Simulation summary

Compound & Space group & System & Theory & Result & observed \\
\hline
triclinic Li$_{3}$B$_{2}$Cl$_{9}$ & P$\bar{1}$, no. 2 & - & r2SCAN+rVV10 & ΔH$_{f}$ -1.55 eV per atom & - \\
tetragonal ThZnBiN & P4/nmm, no. 129 & - & r²SCAN & magnetic moment per atom 0.00 Bohr magnetons per atom & - \\
tetragonal Li$_{5}$EuPb$_{2}$ & P4/mmm, no. 123 & - & r²SCAN & density 5.93 g/cm3; decomposition energy ΔE$_{d}$ (compound minus competing phases) 2 meV atom⁻¹; E$_{coh}$ 2.41 eV per atom; electronic DOS g(E$_{F}$) 0.37 per eV per atom & - \\
monoclinic TlS & C2, no. 5 & - & r2SCAN+rVV10 & density 6.95 g/cm3; E$_{coh}$ 3.00 eV per atom & TlS (tetragonal, I4/mcm): density = 7.62 g/cm³ \\
rhombohedral NaLaTi$_{2}$O$_{6}$ & R32, no. 155 & - & r²SCAN & ΔH$_{f}$ -3.31 eV per atom & - \\
cubic LiSr$_{2}$Pt & Fm$\bar{3}$m, no. 225 & - & GGA-PBE & ΔH$_{f}$ -0.39 eV per atom & - \\
monoclinic Ca$_{2}$TiO$_{4}$ & P2$_{1}$/c, no. 14 & (103)-oriented surface & r²SCAN & IP 5.87 eV & - \\
monoclinic Cu$_{2}$S & C2/c, no. 15 & - & r²SCAN & bulk modulus 55 GPa & - \\
rhombohedral CsLu$_{2}$F$_{7}$ & R$\bar{3}$m, no. 166 & - & HSE & calculated minimum direct band gap 9.08 eV & - \\
rhombohedral K$_{3}$InBr$_{4}$ & R3m, no. 160 & - & r2SCAN+rVV10 & density 3.29 g/cm3; decomposition energy ΔE$_{d}$ (compound minus competing phases) 14 meV atom⁻¹; E$_{coh}$ 3.07 eV per atom & - \\
monoclinic SmTaO$_{4}$ & P2/c, no. 13 & - & a learned potential, quasi-harmonic to first order, on a structure that the potential relaxed and DFT didn't & average linear thermal expansion coefficient at 300 K (machine-learning potential) 7.0 ppm/°C; MLIP-predicted mean CLTE, 300 K to 1000 K 8.1 ppm/°C; Grüneisen parameter γ at 300 K (MLIP) 1.28; α$_{V}$ K$_{T}$ (300 K, ML potential) 3.18 MPa/K & - \\
hexagonal Mn$_{2}$FeBe$_{3}$ & P6$_{3}$/mmc, no. 194 & - & r²SCAN & density 5.36 g/cm3; E$_{coh}$ 3.84 eV per atom; electronic DOS g(E$_{F}$) 0.425 per eV per atom & - \\
Cs2Ni3Sn5Bi2 & P6/mmm & - & r²SCAN & magnetic moment per atom 0.00 Bohr magnetons per atom & - \\
tetragonal Ni$_{4}$Al$_{3}$Sn & P4/mmm, no. 123 & - & r²SCAN & atomic volume 12.6 Å³ per atom & - \\
monoclinic Ga(OH)F$_{2}$ & Cc, no. 9 & - & r2SCAN+rVV10 & atomic volume 9.0 Å³ per atom & - \\
orthorhombic Sc$_{3}$Cu$_{4}$Si$_{2}$B$_{2}$ & Immm, no. 71 & - & r²SCAN & density 5.27 g/cm3; decomposition energy ΔE$_{d}$ (compound minus competing phases) 164 meV atom⁻¹; E$_{coh}$ 4.95 eV per atom; electronic DOS g(E$_{F}$) 0.39 per eV per atom & - \\
3C-GaP & - & - & HSE & ΔH$_{f}$ -0.52 eV per atom & formation enthalpy = -103 kJ/mol (from red phosphorus, at 298 K, by solution calorimetry in liquid tin) \\
monoclinic VO(AsO$_{4}$) & Cc, no. 9 & NSP calculation & r²SCAN & calculated minimum direct band gap 2.25 eV & - \\
MnF2 & I4/mcm & - & GGA-PBE & largest local moment 4.34 μ_B; μ$_{0M}$ 0.00 T; FM stabilisation energy against the most favourable competing order -28 meV per magnetic atom & MnF2 (rutile, P42/mnm): ordered moment = 5 μB (for Mn) \\
tetragonal GdNi$_{2}$As$_{2}$ & P4/nmm, no. 129 & - & r²SCAN & density 8.78 g/cm3; E$_{coh}$ 4.66 eV per atom; electronic DOS g(E$_{F}$) 0.33 per eV per atom & - \\
tetragonal Li$_{2}$AgF$_{6}$ & P4$_{2}$/mnm, no. 136 & compare: mixture & RPBE & DFT-RPBE band gap energy E$_{g}$ 0.63 eV & - \\
trigonal Ni$_{2}$PdCl$_{6}$ & P$\bar{3}$m1, no. 164 & - & HSE & atomic volume 24.1 Å³ per atom & - \\
cubic ordered Mg$_{0.5}$Cd$_{0.5}$S & P2$_{1}$3, no. 198 & - & HSE & calculated minimum direct band gap 2.39 eV & - \\
trigonal Cr$_{7}$O$_{12}$ & P312, no. 149 & - & r2SCAN+U & atomic volume 9.5 Å³ per atom & - \\
monoclinic Cu$_{3}$Si$_{2}$Te$_{2}$O$_{13}$ & P2/m, no. 10 & - & r2SCAN+D4 & ΔH$_{f}$ -1.50 eV per atom & - \\
tetragonal LaYbAs & P4/nmm, no. 129 & - & r2SCAN+rVV10 & atomic volume 26.8 Å³ per atom & - \\
K2ZnTe2 & Ibam & - & r2SCAN+rVV10 & energy liberated on incorporation of O$_{2}$ 4.48 eV per molecule; relative mass taken up as O$_{2}$ in the first step 4.0 % & - \\
Ho5Tl3 & C2/m & - & r²SCAN & atomic volume 28.4 Å³ per atom & - \\
rhombohedral Fe$_{5}$Nb$_{2}$O$_{12}$ & R3, no. 146 & - & r2SCAN+rVV10 & ΔH$_{f}$ -2.09 eV per atom & - \\
cubic MnS & Pm$\bar{3}$m, no. 221 & - & r²SCAN & largest local moment 4.28 μ_B; μ$_{0M}$ 0.00 T; absolute spin polarisation at the Fermi level 0.0 %; FM stabilisation energy against the most favourable competing order -231 meV per magnetic atom & MnS (α, Fm-3m): ordered moment = 5 μB (for Mn, low temperature, neutron diffraction) \\
trigonal Na$_{2}$CaAl$_{6}$ & P$\bar{3}$m1, no. 164 & - & r²SCAN & magnetic moment per atom 0.00 Bohr magnetons per atom & - \\
triclinic KNaPtAs$_{2}$ & P$\bar{1}$, no. 2 & - & HSE & calculated bandgap 0.72 eV & - \\